- rock-salt AgBr (space group Fm-3m): HSE06+D3 theoretical bandgap energy 2.02 eV [experiment: band gap 2.7 eV (indirect)]
- Cs2MgSn3Se8 (space group P212121): B3LYP (remark: it relaxed far from the starting structure) volume 41.2 Å3/atom [experiment: volume 33.29 Å³/atom (293 K, diffraction)]
- fluorapatite (calcium fluoride phosphate): HSE06 hybrid DFT theoretical smallest direct band-gap energy Eg,dir 7.47 eV
- matlockite-type bismuth oxide iodide, r2SCAN+rVV10 optimized structure: B3LYP (remark: it relaxed far from the starting structure) theoretical bandgap energy 2.73 eV [experiment: band gap 1.7 eV (matlockite, indirect, approximate value)]
- chalcopyrite copper aluminium diselenide: LAK formation energy -0.75 eV atom⁻¹
- RbTbSe2 (space group R-3m): revPBE+D3 volume 30.0 Å3/atom [experiment: volume 30.37 Å³/atom (153 K, diffraction)]
- inverse Heusler Fe2CoSi: vdW-DF2 formation energy -0.16 eV atom⁻¹
- hexagonal chromium monohydride (space group P63/mmc): r²SCAN+rVV10 Cr spin moment 2.27 μB
- L12 PdAu3 (space group Pm-3m): PET-MAD (a learned potential that was trained on r²SCAN), at its own relaxed structure and not DFT's formation energy -0.08 eV atom⁻¹ [experiment: PdAu3 (alloy, Fm-3m): formation enthalpy -32 kJ/mol (298 K, direct reaction calorimetry)]
- Pd2Si (space group P-62m): r²SCANh magnetic moment 0.00 μB per atom
- platinum diselenide (PtSe2) (space group P-3m1): PET-OMAD, harmonic, on a structure that the potential relaxed and DFT didn't (remark: without LO-TO splitting) top zone-centre optical mode 215 cm^-1
- BiCdO2Cl (space group P21/m): r2SCAN meta-GGA formation energy -1.38 eV atom⁻¹
- c-boron nitride: rVV10 (remark: without LO-TO splitting) top zone-centre optical mode 1001 cm^-1 [experiment: highest zone-centre phonon 1054 cm⁻¹]
- K2Hg3Sn2S8 (space group Aea2): r²SCANh lattice parameter a 19.762 angstrom, b 10.019 angstrom, unit cell dimension c 8.550 angstrom [experiment: a = 19.563, b = 9.853, c = 8.467 Å (single crystal, single-crystal X-ray diffraction, on the paper's own axes)]
- lithium perchlorate (LiClO4) (space group Pnma): MS2 volume 11.9 Å3/atom [experiment: volume 11.91 Å³/atom (173 K, diffraction)]
- alpha-SrSiO3 (space group C2/c): r2SCAN meta-GGA formation energy -3.27 eV atom⁻¹ [experiment: formation enthalpy -1633.9 kJ/mol (298 K)]
- calcium iodide (CaI2) (space group P-3m1): DFT (PBEsol) volume 40.3 Å3/atom
- EuCdGeS4 (space group Ama2): DFT (PBEsol) lattice parameter a 10.054 angstrom, b 9.937 angstrom, unit cell dimension c 6.395 angstrom
- YTe3 (space group Cmcm): revPBE (remark: it relaxed far from the starting structure) volume 38.4 Å3/atom
- Zn3P2S8 (space group P-4n2): r²SCAN+rVV10 formation energy -0.58 eV atom⁻¹
- cesium hexafluorohafnate (Cs2HfF6) (space group P-3m1): PBE0 (remark: the highest of several in any direction) long-wavelength LO phonon frequency ωLO 527 cm^-1
- iridium triarsenide (IrAs3) (space group Im-3): SCAN shear modulus (isotropic average) 99.8 GPa, polycrystalline elastic modulus E 245 GPa, isotropic Poisson's ratio 0.228, second-order elastic constant C11 295 GPa, second-order elastic constant C12 77.4 GPa, second-order elastic constant C13 77.4 GPa
- B2 ZrRu: PBE0 lattice parameter a 3.250 angstrom [experiment: a = 3.253 Å (diffraction)]
- layered perovskite distrontium ruthenate (space group I4/mmm): HSEsol formation energy -2.27 eV atom⁻¹